Calculated properties

ordered In$_{0.5}$Ga$_{0.5}$P$_{0.75}$As$_{0.25}$ (space group P-4m2) was studied in PET-OMAD-S (machine-learned potential) (remark: without LO-TO splitting), where its highest zone-center phonon frequency equals 340 cm-1. Ga$_{2}$AlNP$_{2}$ (space group P3m1) (+1% (0001) biaxial strain) was studied in PBEsol (remark: without LO-TO splitting), where its highest zone-center phonon frequency equals 673 cm-1. Within r2SCAN, La$_{2}$NbAsO$_{8}$ (space group I-4m2) (+2% (100) biaxial strain) (remark: without LO-TO splitting) is found to have a highest zone-center phonon frequency of 866 cm-1. Within PBEsol, Re3SnGe2 (space group P6/mmm) (remark: without LO-TO splitting) is found to have a highest zone-center phonon frequency of 261 cm-1. ordered Sn$_{0.5}$Ge$_{0.5}$ (space group P3m1) (+1.5% (11-20) biaxial strain) was studied in AM05 (remark: without LO-TO splitting), where its highest zone-center phonon frequency equals 244 cm-1. ZrSe$_{5}$ (space group Cmcm) (-2.4% axial strain in the [001] direction) was studied in optPBE-vdW (remark: without LO-TO splitting), where its highest zone-center phonon frequency equals 289 cm-1. Within r2SCAN, SrSO$_{4}$ (space group I4$_{1}$/amd) (remark: without LO-TO splitting) is found to have a highest zone-center phonon frequency of 1106 cm-1. In the lab, SrSO4 (Pnma) shows a highest zone-centre phonon of 1190 cm⁻¹ (295 K, Raman spectroscopy). Sr$_{2}$MnSeO$_{6}$ (space group I4/m) was studied in PBEsol (remark: not the ground state; without LO-TO splitting), where its highest zone-center phonon frequency equals 643 cm-1. Within rVV10, CrSBr (space group Pmmn) (remark: without LO-TO splitting) is found to have a highest zone-center phonon frequency of 341 cm-1. Measurements on CrSBr (Pmmn) find a highest zone-centre phonon of 367.5 cm⁻¹ (orthorhombic layered, single crystal, Raman scattering). ordered In$_{0.75}$Ga$_{0.25}$Sb$_{0.25}$As$_{0.75}$ (space group Amm2) was studied in HSE06 (remark: without LO-TO splitting), where its highest zone-center phonon frequency equals 235 cm-1. Ba$_{2}$LaTaO$_{6}$ (space group R-3) (uniaxial ε_[1-100] = +2.4%, ε$_{⊥}$ = 0) was studied in PBEsol (remark: without LO-TO splitting), where its highest zone-center phonon frequency equals 750 cm-1. CdAl4As4S (space group R3m) (+1% biaxial strain in the (10-10) plane, other dimensions held) was studied in PBEsol (remark: without LO-TO splitting), where its highest zone-center phonon frequency equals 435 cm-1. Within PET-OMat-S (machine-learned potential), TiV$_{3}$ (space group Cmcm) (remark: without LO-TO splitting) is found to have a highest zone-center phonon frequency of 245 cm-1. Within HISS, RbLiZnF$_{6}$ (space group P312) (remark: doubtful: the run may have ended in a false, metastable or unconverged electronic or spin state; without LO-TO splitting) is found to have a highest zone-center phonon frequency of 778 cm-1. ordered ZnSn$_{0.75}$Ge$_{0.25}$N$_{2}$ (space group P1) (external pressure of 10 GPa) was studied in HSE06 (remark: without LO-TO splitting), where its highest zone-center phonon frequency equals 777 cm-1. Ca$_{2}$Rh$_{3}$Cu (space group R-3m) was studied in PET-OMat-S (machine-learned potential) (remark: without LO-TO splitting), where its highest zone-center phonon frequency equals 251 cm-1. Within LDA, ZrNbCN (space group P4/mmm) (remark: without LO-TO splitting) is found to have a highest zone-center phonon frequency of 612 cm-1. LaGe5 (space group Immm) (+2.25% biaxial strain in the (100) plane, other dimensions held) was studied in r2SCAN (remark: without LO-TO splitting), where its highest zone-center phonon frequency equals 207 cm-1. Within MACE-MPA-0 (machine-learned potential), HgGa$_{4}$As$_{4}$S (space group R3m) (remark: without LO-TO splitting) is found to have a highest zone-center phonon frequency of 310 cm-1. Within r2SCAN, TlSeS (space group P2$_{1}$/c) (remark: without LO-TO splitting) is found to have a highest zone-center phonon frequency of 315 cm-1. Within PBEsol, Ag$_{2}$HgGeS$_{2}$Te$_{2}$ (space group C2) (-4.5% axial strain in the [010] direction) (remark: without LO-TO splitting) is found to have a highest zone-center phonon frequency of 349 cm-1. VSb$_{2}$ (space group I4/mcm) was studied in HISS (remark: without LO-TO splitting), where its highest zone-center phonon frequency equals 268 cm-1. ordered In$_{0.25}$Ga$_{0.75}$P$_{0.25}$Sb$_{0.75}$ (space group P3m1) was studied in PBEsol (remark: without LO-TO splitting), where its highest zone-center phonon frequency equals 332 cm-1. Within PBEsol, InHCl (space group I4/mmm) (at 2 GPa) (remark: doubtful: two programs disagree under PBEsol; without LO-TO splitting) is found to have a highest zone-center phonon frequency of 4043 cm-1. 3R-YCuO$_{2}$ (+2% axial strain in the [11-20] direction) was studied in r2SCAN (remark: without LO-TO splitting), where its highest zone-center phonon frequency equals 678 cm-1. Within r2SCAN, Cd4S3Se (space group P-4m2) (remark: without LO-TO splitting) is found to have a highest zone-center phonon frequency of 285 cm-1. Within MACE-MPA-0+D3(BJ) (machine-learned potential), La$_{2}$PdZnO$_{6}$ (space group R-3) (remark: without LO-TO splitting) is found to have a highest zone-center phonon frequency of 567 cm-1. Within HSE06, ZnGe$_{4}$O$_{9}$ (space group C2) (remark: without LO-TO splitting) is found to have a highest zone-center phonon frequency of 945 cm-1. Within HSE06, Ti$_{4}$IrZn$_{3}$ (space group P4/mmm) (remark: without LO-TO splitting) is found to have a highest zone-center phonon frequency of 307 cm-1. Within r2SCAN, LiKSSe4 (space group I-4) (remark: without LO-TO splitting) is found to have a highest zone-center phonon frequency of 416 cm-1. Within HSE06, BePb$_{3}$STe$_{3}$ (space group R3m) (remark: without LO-TO splitting) is found to have a highest zone-center phonon frequency of 565 cm-1. B$_{2}$AsSb (space group R3m) was studied in PBEsol (remark: without LO-TO splitting), where its highest zone-center phonon frequency equals 679 cm-1.